Calculated properties

We ran Stillinger-Weber (force field) on Zn2SSe [R3m, No. 160] (+1.2% strain applied along the [0001] axis) and found that its average volume per atom is 21.5 Å³/atom. We ran LDA on VMoS4 [P-6m2, No. 187] (under 0.5 GPa pressure) (remark: doubtful) and found that its average volume per atom is 16.1 Å³/atom. We ran optB88-vdW on zirconium(IV) selenide [Fm-3m, No. 225] and found that its average volume per atom is 24.0 Å³/atom. When AlIn3O6 [R3, No. 146] is calculated with SevenNet-l3i5+D3(BJ) (machine-learned potential), the average volume per atom is 11.7 Å³/atom. When AlGa3PAs3 [Amm2, No. 38] (-0.8% strain applied along the [010] axis) is calculated with GFN1-xTB (tight binding), the average volume per atom is 22.9 Å³/atom. When SnHfO4 [Cmmm, No. 65] (+2% biaxial strain parallel to (001)) is calculated with PBEsol, the average volume per atom is 12.8 Å³/atom. When HfZr3C4 [Pm-3m] (+2.4% biaxial strain in the (110) plane) is calculated with PET-OMat-S (machine-learned potential), the average volume per atom is 13.4 Å³/atom. As measured, unstrained BiCuS2 (Pnma) has a volume of 21.81 Å³/atom (diffraction). When emplectite BiCuS2 (+3.6% biaxial strain parallel to (001)) is calculated with RPBE, the average volume per atom is 24.8 Å³/atom. When MgO (Fm-3m) is measured, the volume is 9.34 Å³/atom (diffraction). We ran PBE+U on magnesia and found that its average volume per atom is 9.8 Å³/atom. When MnLaSO6 [C2/c, No. 15] is calculated with PBE+U, the average volume per atom is 12.2 Å³/atom. We ran PBE+U on AgV2SrO6 [Cmmm, No. 65] and found that its average volume per atom is 11.4 Å³/atom. When SnHfS3O [Cm, No. 8] (+2.4% strain applied along the [010] axis) is calculated with r²SCAN, the average volume per atom is 21.2 Å³/atom. When Si7Ge [Cm] is calculated with PBEsol, the average volume per atom is 20.3 Å³/atom. In experiments on K2SnCl6 (Fm-3m) at ambient pressure, the volume is 27.45 Å³/atom (diffraction). We ran PBE on potassium hexachlorostannate(IV) [Fm-3m, No. 225] (under 1 GPa pressure) and found that its average volume per atom is 27.9 Å³/atom. We ran r2SCAN+SOC on PtGeSeTe [P4/mmm, No. 123] and found that its average volume per atom is 21.3 Å³/atom. In experiments on unstrained BN (F-43m), the volume is 5.91 Å³/atom (diffraction). We ran revPBE on w-boron nitride [P63mc, No. 186] (-1.2% strain applied along the [1-100] axis) and found that its average volume per atom is 5.9 Å³/atom.